Calculated properties

vacancy-ordered double perovskite cesium hexachlorotellurate by GGA-PBEsol (remark: without LO-TO splitting) -> highest-frequency Γ mode without LO–TO splitting 279 cm^-1 [expt.: highest zone-centre phonon 289 cm⁻¹ (single crystal, Raman)]
stishovite (silicon dioxide) by r²SCAN -> static k value 11 [expt.: SiO2 (amorphous, silica glass): static permittivity 3.8 (298 K)]